DFT results

compound	space group	expt.	functional	result
CaO₅SrY₂	Cmcm, #63	-	r²SCAN	magnetic moment per atom 0.0 μB per atom
As₇Rb₃	P-1, #2	As7Rb3 (P21/c): volume 33.38 Å³/atom (diffraction)	r²SCAN+rVV10	mean atomic volume 34 Å³/atom